Calculated properties

With DFT (PBE), we obtain for ordered SrTi0.5Zr0.5O3 (P4/mmm, no. 123) (remark: doubtful: it includes the strain energy of another functional's geometry) a formation energy of -3.31 eV/atom.

Calculations on lithium aluminum gallium oxide (Li3Al2GaO6) (C2/m, no. 12) with MS2 (remark: doubtful: it includes the strain energy of another functional's geometry) yield a formation energy of -2.52 eV/atom.

Calculations on CrNa2SiO5 (Pmmn, no. 59) with PBE+U yield a formation energy of -2.44 eV/atom.

Calculations on HgSc2O2Te2 (R3m, no. 160) with MACE-MPA-0 (machine-learned potential) (remark: doubtful: it includes the strain energy of another functional's geometry) yield a formation energy of -1.32 eV/atom.

Calculations on Ca2ScAsO6 (I4/m) with DFT (PBE) (remark: doubtful: it includes the strain energy of another functional's geometry) yield a formation energy of -2.54 eV/atom.

Calculations on hafnium tungsten oxide (HfWO5) (I4mm, no. 107) with DFT-LDA yield a formation energy of -2.88 eV/atom.

With r2SCAN meta-GGA, we obtain for InVTe4 (P2/m) (remark: doubtful: it includes the strain energy of another functional's geometry) a formation energy of -0.27 eV/atom.

Calculations on ordered ZnSe0.75Te0.25 (P3m1, no. 156) with SevenNet-0+D3(BJ) (machine-learned potential) yield a formation energy of -0.59 eV/atom.

Calculations on ordered Cd0.25Zn0.75Te (P-43m, no. 215) with DFT (PBE) yield a formation energy of -0.45 eV/atom.

Calculations on BaHfS3 (Pm-3m) with r2SCAN meta-GGA (remark: doubtful: it includes the strain energy of another functional's geometry) yield a formation energy of -2.13 eV/atom.

With PET-OMat-S (machine-learned potential), we obtain for TiCo intermetallic (R-3m, no. 166) a formation energy of -0.08 eV/atom. Experimentally, TiCo (Pm-3m) has a formation enthalpy of -82.6 kJ/mol, or -0.428 eV/atom (298 K, direct synthesis calorimetry).

With DFT (PBEsol), we obtain for Ta2IrAl intermetallic (Pmmm, no. 47) a formation energy of -0.43 eV/atom.

With AM05, we obtain for Ba2NiMoSe6 (Fm-3m) (remark: doubtful: it includes the strain energy of another functional's geometry) a formation energy of -0.79 eV/atom.

Calculations on NaGaSeTe (P4/mmm) with PET-OMAD-S (machine-learned potential) yield a formation energy of -0.33 eV/atom.

With PET-OMAD-S (machine-learned potential), we obtain for scandium aluminum nitride (Sc2AlN3) (I4/mmm, no. 139) a formation energy of -1.75 eV/atom.

Calculations on BaSrOTe (P4/mmm) with DFT (PBE) yield a formation energy of -1.71 eV/atom.